Simulation summary

At the LDA level, CsGe2I6K in R3m shows a formation energy of -1.1 eV/atom.

According to PBEsol, a (11-20) film of AlBN2 (about 8 Å thick ({110} on the underlying cubic axes), with Sc for the outermost Al) has an ionization potential of 3.2 eV.

According to HSE06@PBE, the (11-20) surface plane of beta-disodium disulfide in P6_3/mmc (11.3 Å thick film) has a calculated smallest direct gap of 2.278 eV.

According to vdW-DF2, Al2CoNi2Ti in P3m1 has a density of states within about 0.2 eV of the Fermi level of 0.800 states/eV per atom.

According to r²SCAN, an antimony dopant on a silicon site (next to 4 Si and 4 Ti) in Si8Ti3Zr in Amm2 (1 out of 24) has a substitution energy of 1.4 eV.

At the PBE level, Al4As5Ga4N2P in Cm shows a mean distance from P to its 4 nearest neighbours of 2.459 Å and a mean distance from As to its 4 nearest neighbours of 2.455 Å.

According to LDA, GeO8SnZr2 in I-42m has an electron effective mass of 0.46 m_e.

At the PBEsol+D3(BJ) level, the (111) surface plane of fcc copper (22.7 Å thick film) shows a work function of 4.9 eV. Measurements on it find a work function of 4.94 eV (fcc, (111) face, photoemission spectral width with He I).

At the r²SCAN level, a neutral silver monovacancy in AgLi3 in Fm-3m (Li-rich limit, 32-atom supercell) shows a formation energy of 0.3 eV.

At the RPBE level, the (100) surface of TiSi in Cmmm (10.9 Å film) shows a work function of 3.8 eV.

According to r²SCAN, a neutral phosphorus interstitial in indium triphosphide (InP3) in R-3m (simulation box of 32 atoms) has a density of states within about 0.4 eV of the Fermi level of 0.104 states/eV per atom.

According to PBE, a chlorine dopant on a sulfur site (site 1 of 2) in S3Sn2Te in Ima2 (1 out of 12) has a substitution energy of -0.8 eV.